First-principles data

crystal  symmetry  case  experimental value  functional  remark  result
MgCd3O4  Pm-3m  -  -  CHGNet 0.3.0 (machine-learned potential)  -  G_VRH 43.50 GPa; Young's modulus E in the Hill approximation 117.6 GPa; ν_VRH 0.352; longitudinal acoustic velocity (polycrystalline average) 5.268 km s⁻¹; isotropic aggregate V_S 2.518 km s⁻¹; Θ_D (elastic) 359.7 K
orthorhombic ordered AlP0.25As0.5Sb0.25  Pmm2, orthorhombic  neutral point defect Sb_P, 32-atom supercell, referenced to the pure elements  -  PET-OMat-S+D3(BJ) (machine-learned potential)  -  ΔE_f 1.2 eV
orthorhombic bismuth selenoiodide  Pnma, orthorhombic  point defect As_Se, 25% As doping  undoped BiSeI (Pnma): band gap = 1.29 eV (powder, diffuse reflectance)  PBE+D3(BJ)  -  calculated largest energy gap near the Fermi level 0.751 eV; calculated energy separation between the highest filled and lowest empty states 0.000 eV
Al2InGaO6  R3  -  -  MACE-MPA-0 (machine-learned potential)  -  G_VRH 98.38 GPa; Young's modulus E in the Hill approximation 252.1 GPa; elastic stiffness c11 364.5 GPa; elastic stiffness c12 155.0 GPa; elastic stiffness c13 102.9 GPa; elastic stiffness c33 297.4 GPa
rhombohedral C4Si  R-3m, rhombohedral  neutral point defect V_C (site 4 of 4), supercell size: 70 atoms, chemical potential limit: C-rich  -  PBE+D3(BJ)  doubtful: it includes the strain energy of another functional's geometry  ΔE_f 4.2 eV
rock salt tin selenide  -  (001) facet, 9.0 Å thick layer  bulk SnSe (orthorhombic (GeS-type, Pnma)): smallest direct gap = 1.07 eV (single crystal, 20 K, photoreflectance)  PBEsol  -  calculated minimum direct energy gap 0.346 eV
tetragonal ordered KTa0.5Nb0.5O3  P4mm, tetragonal  -  -  PBE  -  formation enthalpy -2.6 eV atom⁻¹
rock-salt InN  Fm-3m  (001) surface, 7.0 Å film  -  PET-OMat-S (machine-learned potential)  -  E_surf 0.7 J m-2
rutile TiO2  P42/mnm  (100) surface, 9.3 Å film  TiO2 (rutile, P42/mnm): electron affinity = 3.9 eV (approximate)  PBE  -  conduction band minimum below the vacuum level 5.3 eV
CoAl3  Pm-3m  (111) surface, 13.0 Å film  -  r2SCAN  -  work function Φ 4.4 eV
1H-CaAlSi  P-6m2, hexagonal  (11-20) facet, 6.3 Å thick layer  -  PBEsol  -  E_surf 1.1 J m-2
trigonal Na2PdC2  P-3m1, trigonal  neutral point defect Pd_Na, -2% biaxial epitaxial strain on (0001) (ordered-phase indexing), 30-atom simulation cell  -  r2SCAN  -  maximum local spin moment 0.309 Bohr magnetons